Simulation summary

LAK gives beta-LiAl in Fd-3m a cell parameter a of 6.322 angstrom. In experiments on LiAl (Fd-3m), a = 6.37 Å (δ, cubic).
PBE0 predicts that Gd4GaSbS9 in Aea2 has an E_form of -1.7 eV atom⁻¹.
vdW-DF3-opt2 gives Bi12SiO20 in I23 a cell parameter a of 10.124 angstrom. Experimentally, Bi12SiO20 (I23) has a = 10.104 Å (cubic, 296 K).
r²SCAN+D3 predicts that YAG (Y3Al5O12) in Ia-3d has a modulus of elasticity in shear (isotropic) of 115 GPa, an isotropic Young's modulus of 287 GPa, a Poisson's ratio of a randomly oriented polycrystal of 0.249, a C11 of 343 GPa, a C12 of 115 GPa and a C13 of 115 GPa. Experimentally, it has a shear modulus of 113 GPa, a Young's modulus of 282 GPa, a Poisson's ratio of 0.25 (single crystal), a C11 of 334 GPa (single crystal, 298 K) and a C12 of 110.7 GPa (garnet, single crystal, 298 K).